{"formula": "tetragonal BeMgO2", "sg": "No. 122", "xc": "r2SCAN", "density ρ [g/cc]": 3.00, "cohesive energy [eV atom⁻¹]": 5.62}
{"formula": "B4 zinc(II) oxide(10-10) slab", "xc": "HSE06, as a correction to r²SCAN", "HSE06 electron affinity [eV]": 4.48, "IP (HSE06, most stable facet) [eV]": 7.01, "experiment": "electron affinity = 4.6 eV ((10-10) face), ionisation energy = 8 eV ((10-10) face)"}
{"formula": "tetragonal Sn2AlCuP4", "sg": "No. 82", "case": "neutral copper vacancy", "xc": "r2SCAN", "change in net spin moment caused by a single vacancy [μ_B]": 0.00}
{"formula": "rhombohedral AlIr3Zr2Ge(11-20) slab", "sg": "No. 160", "xc": "PBEsol", "specific surface energy [J/m²]": 2.06}
{"formula": "orthorhombic BiTe3", "sg": "No. 63", "xc": "r²SCAN+D4", "net spin moment [μB per atom]": 0.00}
{"formula": "AgCuCdGeSe4", "sg": "I-4", "xc": "DD-r²SCANH with spin-orbit coupling", "calculated energy gap [eV]": 0.59}
{"formula": "monoclinic AlCoYLaO6(012) slab", "sg": "No. 4", "case": "no spin", "xc": "r2SCAN", "remark": "may be polar", "specific surface energy [J/m²]": 1.82}
{"formula": "tetragonal NbCsTeO6(110) slab", "sg": "No. 91", "xc": "r2SCAN", "specific surface energy [J/m²]": 1.04}
{"formula": "CrB-type manganese monoboride(101) slab", "xc": "r2SCAN", "electron work function [eV]": 4.87}
{"formula": "Pd3AlTaSe4", "sg": "P-43m", "xc": "r2SCAN", "density ρ [g/cc]": 7.32, "formation energy with respect to competing phases [meV atom⁻¹]": 430, "cohesive energy [eV atom⁻¹]": 4.11}
{"formula": "LiMoO2", "sg": "P-1", "case": "(011) surface", "xc": "r2SCAN", "remark": "may be polar", "specific surface energy [J/m²]": 1.88}
{"formula": "triclinic Al2NaKTe2S2", "sg": "No. 2", "xc": "r²SCAN+rVV10", "net spin moment [μB per atom]": 0.00}
{"formula": "monoclinic nickel dinitrate", "sg": "No. 14", "xc": "r²SCAN+U+rVV10", "net spin moment [μB per atom]": 0.00}
{"formula": "rhombohedral magnesium zirconium trioxide(11-20) slab", "sg": "No. 161", "xc": "r2SCAN", "specific surface energy [J/m²]": 1.67}
{"formula": "Ca2AlNbO6", "sg": "P21/c", "xc": "HSE06", "calculated energy gap [eV]": 5.18}
{"formula": "rhombohedral WHf15Sc16N32(10-11) slab", "sg": "No. 166", "xc": "the study of adsorption in HSE06+D4 (starting from r²SCAN's structures)", "remark": "on one of two sides that nearly tie", "hydrogen adsorption energy E_ads at the HSE06-D4 level [eV]": -0.51}
{"formula": "triclinic TaIn2La3Sr2O12", "sg": "No. 2", "xc": "r2SCAN", "formation enthalpy [eV atom⁻¹]": -3.07}
{"formula": "BeSiAs2", "sg": "Pmc21", "xc": "HSE06", "calculated direct gap Eg^dir [eV]": 1.54, "density ρ [g/cc]": 4.12}
{"formula": "YNi6Si6", "sg": "P-4b2", "xc": "r2SCAN", "density ρ [g/cc]": 6.20, "cohesive energy [eV atom⁻¹]": 5.28, "total DOS at the Fermi energy [per eV per atom]": 0.269}
{"formula": "orthorhombic Be3S2H2Se2", "sg": "No. 43", "xc": "r²SCAN+rVV10", "net spin moment [μB per atom]": 0.00}
{"formula": "tetragonal ordered Ga0.5Al0.5Sb", "sg": "No. 122", "xc": "r2SCAN", "net spin moment [μB per atom]": 0.00}
{"formula": "monoclinic HfGe2O6", "sg": "No. 15", "xc": "r²SCAN+rVV10, averaged at 300 K", "⟨mh*⟩ [m₀]": 3.34}
{"formula": "rhombohedral DyTlTe2", "sg": "No. 166", "xc": "HSE06", "remark": "4f levels left out", "calculated energy gap [eV]": 0.95}
{"formula": "tetragonal Al2CuAgTe4", "sg": "No. 82", "xc": "r²SCAN+rVV10", "volume per atom [Å³/atom]": 28.6}